First-principles data

When tetragonal As4CdIn2Si (space group #121) is calculated with hybrid DFT (HSE06), the a-axis length is 6.014 Å, the c-axis lattice parameter is 11.59 Å, the density ρ is 5.307 g/cm^3, the mean distance to the closest neighbouring atom is 2.473 Å and the avg. distance from As to its 4 NNs is 2.578 Å.

We ran SevenNet-0 (machine-learned potential) on La2FeAlO6 (space group I4/m) (+3% biaxial strain in the (001) plane) (remark: not the ground state; without LO-TO splitting) and found that its top zone-centre optical mode is 682 cm^-1.

We ran HSE12s on orthorhombic InMgScSi (space group #47) and found that its S-wave velocity of the polycrystalline material is 2.749 km s⁻¹ and its Debye temperature Θ_D from the average sound velocity is 338.7 K.

We ran hybrid DFT (HSE06) on CaYIr2Ga (space group Imm2) and found that its Debye temperature Θ_D from the average sound velocity is 266.8 K.

When LiTi2C (space group Cm) is calculated with AM05, the electronic density of states near the Fermi level (within about 0.4 eV) is 0.810 states/eV per atom.

We ran PET-MAD-S 1.6 (machine-learned potential) on orthorhombic ordered ZnS0.25Se0.5Te0.25 (space group #25) (under +3.6% shear between [100] and [010]) and found that its E_strained − E_unstrained is 1.818 meV/atom and its shearing stress (τ) is 0.699 GPa.

We ran LC-ωPBE on rhombohedral BiNaS2 (space group #160) and found that its calculated VBM–CBM gap is 6.30 eV. Experiment gives BiNaS2 (alloy, Fm-3m) a band gap of 1.4 eV (nanostructure, optical absorption).

When orthorhombic IrNbZr2 (space group #40) (lattice fixed to that of Ta2NbIr) is calculated with DFT (r2SCAN), the electron-phonon coupling parameter is 0.649 and the electron MFP at 300 K is 2.694 nm.

When TiRu2Sb (space group P4/mmm) is calculated with DFT (PBEsol), the direction-averaged ρλ is 15.15 10⁻¹⁶ Ω m², the basal-plane ρλ is 22.14 10⁻¹⁶ Ω m², the ρλ along the c-axis is 9.284 10⁻¹⁶ Ω m², the Poisson's ratio (Voigt–Reuss–Hill average) is 0.326, the polycrystalline P-wave velocity is 5.762 km s⁻¹ and the S-wave velocity of the polycrystalline material is 2.929 km s⁻¹.

When MgZn2O3 (space group I-4m2) (-1.5% biaxial strain in the (110) plane) is calculated with HSE12s, the calculated VBM–CBM gap is 3.57 eV. Experiment gives MgZn2O3 (alloy, P63mc) a band gap of 3.99 eV (film, optical transmission).

When cubic Mn3Si (space group #223) is calculated with DFT (r2SCAN), the electronic density of states near the Fermi level (within about 0.4 eV) is 1.009 states/eV per atom, the spin polarisation near the Fermi level is 48.19 % and the maximum local spin moment is 1.789 μB. In the lab, Mn3Si (DO3, Fm-3m) shows an ordered moment of 0.19 μB (for Mn, A,C site).

When triclinic Br4I2InNaSr2 (space group #1) (pressure: 0.5 GPa) is calculated with DD-r2SCANH, the calculated VBM–CBM gap is 5.17 eV.